SbPTeSe2 (Cm) by r²SCAN+D3(BJ) => highest Γ-point phonon frequency of the simulation cell 349.2 cm^-1
Al2Pt (I4/mcm) by SCAN+rVV10 => DOS near E_F (about ±0.4 eV) 0.370 states/eV per atom
MnCo2Al (Fm-3m, No. 225), (111) plane strained biaxially by -1.2% by r²SCAN+rVV10 => volume 11.0 Å³ per atom
Ni2CuAl (Fmmm, No. 69) by r2SCAN => DOS near E_F (about ±0.4 eV) 0.372 states/eV per atom
SrMgZn2Ge2 (P-3m1, No. 164), (0001) plane strained biaxially by -1.6% by HSE06 => DOS near E_F (about ±0.2 eV) 0.099 states/eV per atom, E_strained − E_unstrained 5.658 meV atom⁻¹, mean in-plane stress σ_∥ (positive = tensile) -2.741 GPa
In3BSbPAs2 (Cm) by HSE06 => calculated VBM–CBM gap 0.00 eV
Mn2W (C2/m, No. 12) by HSE06 => calculated VBM–CBM gap 0.00 eV
HfPtNiZn (F-43m), +2% biaxial strain in the (111) plane by r2SCAN => volume 15.4 Å³ per atom
C40 CrSi2 (P6222), -1.5% biaxial strain in the (0001) plane by SCAN => volume 11.3 Å³ per atom [experimental value: unstrained CrSi2 (P6422): volume = 12.02 Å³/atom (diffraction)]
Mg3RhGa2 (Immm, No. 71), +2% [100] uniaxial strain by HSEsol (remark: doubtful: it relaxed to a cell whose proportions differ from the given one's by over 8%) => DOS near E_F (about ±0.2 eV) 0.368 states/eV per atom, E_strained − E_unstrained 1.637 meV atom⁻¹, applied uniaxial stress (σ > 0 for tension) 1.065 GPa
La2Hf2O5Se2 (I4/mmm, No. 139) by PBEsol => formation energy -3.12 eV per atom
Sr2TiGeO6 (Fm-3m) by OFR2 => hole eff. mass (directional harmonic avg.) 1.079 m0
VFe4Pd (F-43m, No. 216), with the lattice vectors of NbFe4Pd by vdW-DF-cx (remark: doubtful) => net magnetic moment μ 1.17 μ_B/atom
tetragonal yttrium dicarbide, (001) plane strained biaxially by -2% by PBEsol => DOS near E_F (about ±0.2 eV) 0.250 states/eV per atom, ⟨v_F⟩ 9.488 10⁵ m/s, E_strained − E_unstrained 10.06 meV atom⁻¹, mean in-plane stress σ_∥ (positive = tensile) -6.310 GPa
Sr2Li2SSeF2 (P4mm, No. 99) by PBEsol => polycrystalline shear modulus in the Voigt-Reuss-Hill approximation 32.53 GPa, Young's modulus (Voigt–Reuss–Hill average) 80.67 GPa, single-crystal elastic constant C11 110.5 GPa, single-crystal elastic constant C12 18.71 GPa, single-crystal elastic constant C13 34.30 GPa
Al3P2As (C222) by LDA+SOC => calculated VBM–CBM gap 1.18 eV
Fe2Ga2S5 (P-3m1), +2.4% uniaxial strain along [11-20], other dimensions held by r2SCAN (remark: not the ground state; doubtful: the run may have ended in a false, metastable or unconverged electronic or spin state) => DOS near E_F (about ±0.2 eV) 0.408 states/eV per atom, spin polarization ratio near the Fermi energy -97.62 %
BaReF6 (R-3) by PBEsol => bulk modulus B_0 5 GPa
NbGa (Cmcm, No. 63), (010) plane strained biaxially by -1.5% by rSCAN => ⟨v_F⟩ 4.697 10⁵ m/s
CuHf2As3 (P-4m2) by WC => volume 17.7 Å³ per atom
RuPtNi2Ge2 (P4mm, No. 99) by r2SCAN => direction-averaged ρλ 14.72 10⁻¹⁶ Ω m², ab-plane ρ × λ 14.02 10⁻¹⁶ Ω m², out-of-plane (c-axis) ρλ product 16.33 10⁻¹⁶ Ω m²
La3O4I (P4/mmm, No. 123) by r2SCAN => ε_s 17.8
K2PbSe2O8 (R-3m, No. 166) by DD-RSH-CAM => calculated E_g^dir 7.575 eV
InAl4P3As2 (R3m, No. 160), at 1.5 GPa by PBEsol (remark: without LO-TO splitting) => highest phonon wavenumber at q = 0 (without LO–TO splitting) 463 cm^-1